Computed values

AgSbS2 (C2)
functional: r²SCAN+rVV10
cell volume per atom: 22 A^3/atom
experimental value: AgSbS2 (C2/c): volume 23.17 Å³/atom (diffraction)

Rb2ScBr3Cl2 (P21), non-spin-polarized
functional: GGA-PBE
cell volume per atom: 39 A^3/atom

(HPOF2)(PF3) (P21/m)
functional: r²SCAN+D4
cell volume per atom: 15 A^3/atom

Ta3IrB4 (Pmmm), non-spin-polarized
functional: GGA-PBE
cell volume per atom: 11 A^3/atom

cadmium hafnate (R32)
functional: GGA-PBE
cell volume per atom: 14 A^3/atom

BaLuO2Cl (Pnma)
functional: r2SCAN meta-GGA
cell volume per atom: 19 A^3/atom

Lu4AgCu3O12 (Pm)
functional: r2SCAN meta-GGA
cell volume per atom: 12 A^3/atom

LiB6C (Amm2)
functional: r2SCAN meta-GGA
cell volume per atom: 7 A^3/atom

MnCrO5 (C2/c)
functional: r²SCAN+U
cell volume per atom: 13 A^3/atom

NaMnInS3 (Cmcm)
functional: r2SCAN meta-GGA
cell volume per atom: 22 A^3/atom

LuCd2NbO6 (R-3)
functional: HSE06 hybrid DFT
cell volume per atom: 13 A^3/atom

TaMoS (P4/nmm)
functional: r²SCAN+rVV10
cell volume per atom: 17 A^3/atom

Ba2YO3Cl (P4/nmm)
functional: r2SCAN meta-GGA
cell volume per atom: 21 A^3/atom

K2PtCl6-type rubidium hexachlorohafnate
functional: HSEsol
cell volume per atom: 29 A^3/atom

GdSbO4 (I41/a)
functional: r2SCAN meta-GGA
cell volume per atom: 13 A^3/atom

NaBeBP2 (I-4m2)
functional: r2SCAN meta-GGA
cell volume per atom: 15 A^3/atom

Sc4RhCd (F-43m)
functional: r2SCAN meta-GGA
cell volume per atom: 21 A^3/atom

tetragonal lithium yttrium fluoride
functional: GGA-PBE
cell volume per atom: 12 A^3/atom
experimental value: volume 11.93 Å³/atom (diffraction)

Li3AuO3 (P42/mnm)
functional: r2SCAN meta-GGA
cell volume per atom: 11 A^3/atom
experimental value: volume 10.60 Å³/atom (diffraction)

Mn2Fe2Ge (I4/mmm)
functional: r2SCAN meta-GGA
cell volume per atom: 13 A^3/atom

Ra2TiReO6 (P4mm)
functional: r²SCAN+U
cell volume per atom: 14 A^3/atom

FeO(SO4) (P4/n)
functional: r2SCAN meta-GGA
cell volume per atom: 11 A^3/atom

Mn2RhIn (I4/mmm)
functional: r2SCAN meta-GGA
cell volume per atom: 16 A^3/atom

NaIn2CrF6 (Fm-3m)
functional: GGA-PBE
cell volume per atom: 16 A^3/atom

ThAs2 (P4/nmm)
functional: GGA-PBE
cell volume per atom: 24 A^3/atom
experimental value: volume 23.86 Å³/atom (diffraction)

KVO2 (I-42d)
functional: r²SCAN+rVV10
cell volume per atom: 15 A^3/atom

Li5Yb2BiSb2 (I4mm)
functional: r²SCAN+rVV10
cell volume per atom: 22 A^3/atom

KAuSe (Cmcm)
functional: HSE06+D3
cell volume per atom: 27 A^3/atom
experimental value: volume 29.27 Å³/atom (diffraction)

TaGeSi (P3212)
functional: r2SCAN meta-GGA
cell volume per atom: 15 A^3/atom

K2HgO2 (I4/mmm)
functional: r²SCAN+rVV10
cell volume per atom: 21 A^3/atom
experimental value: volume 21.47 Å³/atom (diffraction)

Pb2ReTcO6 (Fm-3m)
functional: r2SCAN meta-GGA
cell volume per atom: 13 A^3/atom

Sc2RuB6 (Cmmm)
functional: GGA-PBE
cell volume per atom: 10 A^3/atom